tetragonal ordered CdS0.8Se0.2 in I4/m, #87 (+1% uniaxial strain along [001]) was studied in DFT (PBEsol), where its strain energy per atom equals 0.595 meV/atom and its uniaxial stress σ (positive in tension) equals 1.082 GPa.

cubic Zn4P6N12S in I-43m, #217 (-4.5% uniaxial strain along [111]) was studied in PBE0, where its calculated Eg^dir equals 6.598 eV.

When BNH2 (P43212) at ambient pressure is measured, the volume is 10.14 Å³/atom (diffraction). borazine (BNH2) (at 2 GPa) was studied in rVV10, where its cell volume per atom equals 8.1 Å³/atom.

tetragonal Au2PtIn3 in P4/mmm, #123 was studied in PET-OMAD-S (machine-learned potential), where its ΔHf equals -0.18 eV/atom.